Computed values

Crystal & Symmetry & Case & Theory & Remark & Result & measured \\
\hline
ordered Sn0.25Si0.75O2 & No. 5 & under biaxial strain of -1.2% in the (001) plane & DFT-PBEsol & - & hole mass (harmonic mean over directions) 3.810 m_e; energy relative to the unstrained cell 0.843 meV/atom; mean in-plane stress, positive in tension -0.363 GPa & - \\
Y2Ti2O5S2 (yttrium titanium oxysulfide) & No. 139 & at 4 GPa & DFT-HSE06 & - & calculated band gap 1.95 eV & Y2Ti2O5S2 (Ruddlesden-Popper type layered perovskite, tetragonal, I4/mmm) at ambient pressure: band gap 1.9 eV (powder, UV-vis diffuse reflectance spectroscopy) \\
InBiSe2Te & - & two-dimensional structure, -1% in-plane biaxial strain & DFT-PBEsol & doubtful & electron affinity 4.83 eV & - \\
Al3CuPd3Pt & No. 99 & under biaxial strain of -3.6% in the (100) plane & DFT-PBE & - & volume 14.3 Å³/atom & - \\
GeSiO4 & C2 & - & HSE06@PBE & - & calculated band gap 6.06 eV & - \\
Sn3MgO4 & No. 99 & at 0.5 GPa & HSE06@PBE & - & calculated band gap 1.61 eV & - \\
NiPtFe2 & No. 47 & - & DFT (LDA) & - & net magnetic moment 1.56 μB/atom & - \\
NbSeSI2 & - & two-dimensional structure & DFT-PBEsol & - & mean distance to the nearest neighbour 2.533 Å; height between the outermost atoms 4.352 Å; lattice constant a 7.054 Å; lattice constant b 11.77 Å; mean distance from the I site to its 2 nearest neighbours 2.937 Å & - \\
LaSrAgTeO6 & No. 216 & - & DFT-HSE06 & - & calculated band gap 1.43 eV & - \\
Co2CS & Pmn21 & on the lattice of Co2CSe & DFT-PBE & - & density of states within about 0.2 eV of the Fermi level 0.796 states/eV per atom & - \\
B-phase vanadium(IV) oxide & - & under biaxial strain of +1.6% in the (001) plane & HSEsol & - & net magnetic moment 0.33 μB/atom & - \\
In2AlNAs2 & P3m1 & - & MACE-MPA-0 (machine-learned potential) & without LO-TO splitting & highest zone-center phonon frequency 494 cm-1 & - \\
CsCl-type cobalt monosilicide & No. 221 & - & DFT-PBE & - & formation energy -0.39 eV/atom & CoSi (P213): formation enthalpy -100 kJ/mol (298 K) \\
wurtzite magnesium selenide & - & - & HSEsol & - & calculated band gap 3.53 eV & MgSe (zincblende, F-43m): band gap 4.0 eV \\
R8 elemental silicon & No. 148 & - & DFT-r2SCAN & - & volume 18.1 Å³/atom & Si (Fd-3m): volume 20.02 Å³/atom (298 K, diffraction) \\
Sc3CoC4 & Immm & -3% uniaxial strain along [100] & DFT-r2SCAN & - & density of states within about 0.2 eV of the Fermi level 0.355 states/eV per atom; energy relative to the unstrained cell 8.623 meV/atom; uniaxial stress, positive in tension -7.969 GPa & - \\
Al2CuAg & No. 10 & under biaxial strain of -2.4% in the (001) plane & DFT-r2SCAN & - & density of states at the Fermi level 0.295 states/eV per atom; mean Fermi velocity 8.921 10⁵ m/s; energy relative to the unstrained cell 7.649 meV/atom; mean in-plane stress, positive in tension -3.128 GPa & - \\
W3Mo5N8 & P-6m2 & at 10 GPa & DFT-PBEsol & - & density of states within about 0.4 eV of the Fermi level 0.370 states/eV per atom & - \\
SiO2 & Fd-3m & +1.2% uniaxial strain along [001] & non-SCC DFTB (tight binding) & - & energy relative to the unstrained cell 0.631 meV/atom; uniaxial stress, positive in tension 1.058 GPa & - \\
ordered GeS0.5Se0.5 & - & two-dimensional structure, +2% in-plane biaxial strain & HSE06@PBE & - & calculated band gap 1.70 eV & - \\
c-boron monoarsenide & - & - & rVV10 & - & shear modulus (Hill average) 123.4 GPa; Young's modulus (Hill average) 279.9 GPa; Poisson's ratio (Hill average) 0.134 & shear modulus 128 GPa (zincblende, single crystal, averaged), Young's modulus 388 GPa (cubic, single crystal), Poisson's ratio 0.22 (cubic) \\
Cd2MgWO6 & I4/m & - & PBEsol0 & - & calculated band gap 3.76 eV & - \\
Sr2SeSO6 & No. 6 & - & MACE-MPA-0 (machine-learned potential) & - & shear modulus (Hill average) 21.41 GPa; Young's modulus (Hill average) 56.84 GPa; Poisson's ratio (Hill average) 0.327; longitudinal speed of sound in a polycrystal 4.516 km/s; transverse speed of sound in a polycrystal 2.288 km/s; elastic Debye temperature 306.1 K & - \\
Cs2NaAlCl6 & Fm-3m & -3% biaxial strain in the (001) plane, other dimensions held & DFT-PBEsol & doubtful & hole mass (harmonic mean over directions) 1.409 m_e; energy relative to the unstrained cell 9.792 meV/atom & - \\